DFT results

cubic LuCu₂Li (Fm3̄m), keeping the LuCu₂In lattice by PET-OMAD-S (machine-learned potential) -> lowest Γ-point phonon frequency excluding acoustic modes (imaginary reported as negative) 84.17 cm^-1
trigonal ordered TiS₁.₅Se₀.₅ (P3m1) by GGA-PBE (remark: doubtful: it includes the strain energy of another functional's geometry) -> ΔEf -1.30 eV/atom
BP (P63/mmc), -1% uniaxial strain along [1-100] by rev-vdW-DF2 -> lattice parameter a 3.188 Å, lattice constant c 7.099 Å, ρ_calc 2.206 g cm⁻³, mean nearest-neighbor separation 1.841 Å, shortest P nearest-neighbour distance 1.841 Å, longest P bond length in the first coordination shell 1.849 Å [experimental value: unstrained BP (cubic, F-43m): density = 2.97 g/cm³ (theoretical density)]
orthorhombic ordered Mg₀.₅Zn₀.₅O (Pmn2₁), under biaxial strain of +1% in the (001) plane, other dimensions fixed by GGA-PBEsol -> E(ε) − E(0) 1.917 meV atom⁻¹, average in-plane stress (tensile positive) 2.728 GPa
beta-MnB by GGA-PBE -> density of states within about 0.2 eV of the Fermi energy 0.492 states/eV per atom, spin polarisation near the Fermi level 28.46 %, largest on-site spin moment 1.898 Bohr magnetons
14H-SiC, +2% (0001) biaxial strain by GGA-PBE -> lattice strain perpendicular to the (0001) planes -0.387 %
Ga2Se2Te (R3m) by rev-vdW-DF2 -> ρ_calc 5.944 g cm⁻³, mean nearest-neighbor separation 2.644 Å, lattice parameter a 3.783 Å, lattice constant c 28.73 Å, mean distance between the gallium site and the 6 closest atoms 2.710 Å
trigonal EuZn₂PAs (P3m1), sheared by +2.4% between the [112̄0] and [11̄00] axes by GGA-PBE (remark: doubtful) -> density of states within about 0.2 eV of the Fermi energy 0.365 states/eV per atom, spin polarisation near the Fermi level 84.43 %
hexagonal MoPtS₄ (P6̄m2) by DFT-LDA -> ΔEf -0.47 eV/atom
orthorhombic Ba₂ZrTiO₆ (Pmm2) by GGA-PBE -> ΔEf -3.19 eV/atom
wurtzite CdTe by GGA-PBEsol -> lattice parameter a 4.585 Å, lattice constant c 7.520 Å, ρ_calc 5.822 g cm⁻³, mean nearest-neighbor separation 2.811 Å [experimental value: a = 4.57, c = 7.47 Å, density = 5.9 g/cm³ (wurtzite, 300 K)]
monoclinic Ni₂Cu₃Al₃ (C2/m), +3% (010) biaxial strain by GGA-PBEsol -> density of states within about 0.2 eV of the Fermi energy 0.344 states/eV per atom, E(ε) − E(0) 10.17 meV atom⁻¹, average in-plane stress (tensile positive) 4.056 GPa
Ga2AlN3 (Immm) by HSE06@PBE -> theoretical band gap 2.51 eV [experimental value: Ga2AlN3 (alloy, P63mc): band gap = 4.09 eV (film, photoluminescence peak)]
tetragonal SrPbRu₂O₆ (I4̄2m), +1.6% (100) biaxial strain by GGA-PBE -> density of states within about 0.2 eV of the Fermi energy 0.476 states/eV per atom, spin polarisation near the Fermi level -34.48 %, largest on-site spin moment 1.278 Bohr magnetons, E(ε) − E(0) 4.579 meV atom⁻¹, average in-plane stress (tensile positive) 3.906 GPa
trigonal Cd₃SeTe₂ (P3m1) by DFT-LDA -> lowest Γ-point phonon frequency excluding acoustic modes (imaginary reported as negative) 28.36 cm^-1
tetragonal AlVO₄ (I4̄m2), -0.5% (100) biaxial strain by GGA-PBEsol (remark: doubtful) -> harmonic mean of the directional hole effective masses 1.874 m_e
Hf4AgZnAl6 (C2/m), +1.5% shear strain between [010] and [100] by GGA-PBEsol -> density of states within about 0.4 eV of the Fermi energy 0.560 states/eV per atom, E(ε) − E(0) 1.036 meV atom⁻¹, shear stress σs 1.332 GPa
rhombohedral Li₂SnTeO₆ (R3) by r²SCAN -> theoretical band gap 2.70 eV [experimental value: Li2SnTeO6 (Pnn2): band gap = 4.0 eV]
W2MoS6, sheet, -1% biaxial strain in its plane by GGA-PBE -> IP 5.79 eV
cinnabar-type HgSe, +1% (0001) biaxial strain by GW (G0W0 from PBE) -> theoretical band gap 1.09 eV [experimental value: unstrained HgSe (F-43m): band gap = 0.0 eV (zero-gap material)]
trigonal FePtNi (P3m1) by GGA-PBEsol -> average volume per atom 12.6 Å³ per atom
orthorhombic Ru₂Pt (Immm) by GGA-PBE -> density of states within about 0.2 eV of the Fermi energy 0.785 states/eV per atom, mean Fermi velocity ⟨vF⟩ 5.042 10⁵ m/s
LiZnAlF6 (P312) by GGA-PBEsol -> average electron effective mass 0.57 m_e
rhombohedral NiAl₃ (R3̄m), under biaxial strain of +1.5% in the (0001) plane, other dimensions fixed by rev-vdW-DF2 -> theoretical band gap 0.00 eV [experimental value: unstrained NiAl3 (Pnma): band gap = 0 eV (metallic, no gap)]
monoclinic Ga₃AlAs₂Bi₂ (Cm) by HSE (remark: doubtful: the step to a band edge, which was taken from another method's bands, may not hold here) -> theoretical band gap 0.00 eV
tetragonal CsSnI₂Br (P4/mmm), +2.4% (001) biaxial strain by DFT-LDA -> average in-plane stress (tensile positive) 1.191 GPa
tetragonal BiSc₂InN₄ (P4/mmm) by WC (remark: doubtful: it includes the strain energy of another functional's geometry) -> ΔEf -0.66 eV/atom
tetragonal Na₂MnGeS₄ (I4̄2m), -3.6% (110) biaxial strain by MACE-MPA-0 (machine-learned potential) -> E(ε) − E(0) 12.97 meV atom⁻¹, average in-plane stress (tensile positive) -2.800 GPa
tetragonal PbSnO₂ (P4/nmm), -1.6% (001) biaxial strain by PET-OMAD-S+D3(BJ) (machine-learned potential) (remark: without LO-TO splitting) -> highest-frequency Γ mode without LO–TO splitting 512 cm^-1
CoCuAl2 (R3m) by GGA-PBE -> average volume per atom 13.5 Å³ per atom
tetragonal RePt₂Ni (P4/mmm) by GGA-PBE (remark: doubtful) -> mean Fermi velocity ⟨vF⟩ 2.932 10⁵ m/s
Ag5In4Sn (Cm), +2% biaxial strain in the (010) plane, other dimensions held by r2SCAN+D3(BJ) -> theoretical band gap 0.00 eV